{"compound": "orthorhombic NiSi", "space_group": "No. 62", "system": "uniaxial strain ε = +0.5% along [010]", "method": "AM05", "calculated band-gap energy [eV]": 0.0, "measured": "unstrained NiSi (Pnma): band gap 0 eV (a metal, no gap)"}
{"compound": "orthorhombic Al6Co2Pt", "space_group": "No. 71", "method": "PET-OMat-S (machine-learned potential)", "mean atomic volume [Å³ per atom]": 16}
{"compound": "orthorhombic ordered K0.5Na0.5BiHf2O6", "space_group": "No. 25", "system": "under biaxial strain of -0.5% in the (100) plane", "method": "DFT (PBEsol)", "calculated band-gap energy [eV]": 3.4}
{"compound": "hexagonal NbTaCN", "space_group": "No. 187", "system": "under biaxial strain of -1% in the (0001) plane", "method": "DFT (PBEsol)", "calculated band-gap energy [eV]": 0.0}